- LaTi2O5F (Cm): PBEsol formation energy -3.37 eV/atom
- rubidium dibromoiodide (RbIBr2) (P21/m): HSE06 calculated band gap 2.77 eV
- K2Ti5C3O4 (R-3m): r²SCAN resistivity at 300 K 26.9 μΩ cm
- BaMn2P2 (I4/mmm): r²SCAN formation energy -1.05 eV/atom
- arsenopyrite-type RuSbTe: r²SCAN (remark: without LO-TO splitting) highest zone-center phonon 253 cm-1
- YCu2Si2 (I4/mmm): PBEsol resistivity at 300 K 9.2 μΩ cm
- Li2Mg2In (R3m), wavelength: 300, thickness: 10: PBEsol, from the optical spectrum plasma energy of the free electrons 5.34 eV
- Ge2P2S6 (C2/m): a symmetry test for polarity (on r2SCAN+rVV10's structure) ideal switching field 0.0 MV/cm
- Pt2Si (I4/mmm): r2SCAN+rVV10 volume 15.3 Å³/atom [experimental value: volume = 15.49 Å³/atom (diffraction)]
- NaSnP (R3m): HSE06 calculated least direct gap 1.90 eV
- Rb2GeI2Br2 (Fmm2): r2SCAN+rVV10 density 4.05 g/cm³, energy above competing phases 4 meV/atom, cohesive energy 2.93 eV/atom
- K2MnAuAs (P4/nmm): r2SCAN+rVV10 largest atomic moment 3.96 μB, magnetisation 0.00 T, size of the spin polarisation at Fermi level 0.0 %, lead of parallel spins over the best other order -368.6 meV per magnetic atom